Measurements on SrMoO4 (I41/a) find a volume of 14.55 Å³/atom (diffraction). With PET-OMATPES (a learned potential that was trained on r2SCAN), at its own relaxed structure and not DFT's, we obtain for tetragonal SrMoO4 a volume per atom of 15 Å3/atom.
With BEEF-vdW, we obtain for ScAu2 (space group I4/mmm, No. 139) a volume per atom of 19 Å3/atom.
When PtAs2 (Pa-3) is measured, the volume is 17.71 Å³/atom (diffraction). With SCAN, we obtain for PtAs2 (space group Pa-3, No. 205) a volume per atom of 18 Å3/atom.
In experiments on CsPbI2Br (P21/m), the volume is 48.16 Å³/atom (295 K, diffraction). With r2SCAN+D3, we obtain for CsPbI2Br (space group Pnma, No. 62) a volume per atom of 45 Å3/atom.
As measured, La2O2S (P-3m1) has a volume of 19.70 Å³/atom (diffraction). With PBE+D3, we obtain for hexagonal La2O2S a volume per atom of 19 Å3/atom.
As measured, CeCoIn5 (P4/mmm) has a volume of 22.80 Å³/atom (diffraction). Calculations on CeCoIn5 (space group P4/mmm, No. 123) with r²SCAN yield a volume per atom of 23 Å3/atom.
Calculations on BSb (space group F-43m) with vdW-DF3-opt2 yield a volume per atom of 18 Å3/atom.
Measurements on Li4GeS4 (Pnma) find a volume of 18.59 Å³/atom (diffraction). Calculations on thio-LISICON Li4GeS4 with GGA-PBE yield a volume per atom of 19 Å3/atom.
Measurements on HfRh (Pm-3m) find a volume of 16.80 Å³/atom (diffraction). Calculations on CsCl-type HfRh with HSEsol yield a volume per atom of 17 Å3/atom.
As measured, Pb2O3 (P21/c) has a volume of 15.28 Å³/atom (diffraction). With GGA-PBE, we obtain for Pb2O3 (space group P2_1/c, No. 14) a volume per atom of 16 Å3/atom.
Measurements on NbSe3 (P21/m) find a volume of 21.24 Å³/atom (diffraction). With MS2, we obtain for NbSe3 (space group P2_1/m, No. 11) a volume per atom of 22 Å3/atom.
When NiO (Fm-3m) is measured, the volume is 9.08 Å³/atom (diffraction). With r2SCAN+U, we obtain for NiO (space group Fm-3m, No. 225) a volume per atom of 9 Å3/atom.
As measured, Mo3Si (Pm-3n) has a volume of 14.58 Å³/atom (diffraction). Calculations on A15 Mo3Si with MS2 yield a volume per atom of 14 Å3/atom.
With rVV10, we obtain for half-Heusler HfCoSb (space group F-43m, No. 216) a volume per atom of 19 Å3/atom.
Experiment gives LiAl(PO4)(OH) (P-1) a volume of 8.90 Å³/atom (diffraction). With BLYP, we obtain for montebrasite (LiAl(PO4)(OH)) a volume per atom of 9 Å3/atom.
When RbTiO(PO4) (Pna21) is measured, the volume is 13.91 Å³/atom (293 K, diffraction). With HSE06+D3, we obtain for RTP (RbTiO(PO4)) a volume per atom of 14 Å3/atom.
With vdW-DF3-opt2, we obtain for K2PdSe10 (space group Pbam, No. 55) a volume per atom of 28 Å3/atom.
Measurements on B6O (R-3m) find a volume of 7.37 Å³/atom (diffraction). Calculations on α-B6O with PBE0 yield a volume per atom of 7 Å3/atom.
Calculations on rubidium-intercalated graphite (RbC8) with r2SCAN0 yield a volume per atom of 13 Å3/atom.
When KSi2P3 (C2/c) is measured, the volume is 22.44 Å³/atom (296 K, diffraction). Calculations on KSi2P3 (space group C2/c, No. 15) with RPBE yield a volume per atom of 24 Å3/atom.
Calculations on perovskite NaOsO3 with revPBE yield a volume per atom of 11 Å3/atom.
As measured, ScF3 (Pm-3m) has a volume of 16.15 Å³/atom (300 K, diffraction). Calculations on ReO3-type ScF3 with LAK yield a volume per atom of 16 Å3/atom.
In experiments on Ag2PdO2 (Immm), the volume is 13.56 Å³/atom (diffraction). Calculations on Ag2PdO2 (space group Immm) with HSE yield a volume per atom of 14 Å3/atom.
When K4Ge(P2S6)2 (C2/c) is measured, the volume is 25.91 Å³/atom (293 K, diffraction). Calculations on K4Ge(P2S6)2 (space group C2/c, No. 15) with rVV10 yield a volume per atom of 25 Å3/atom.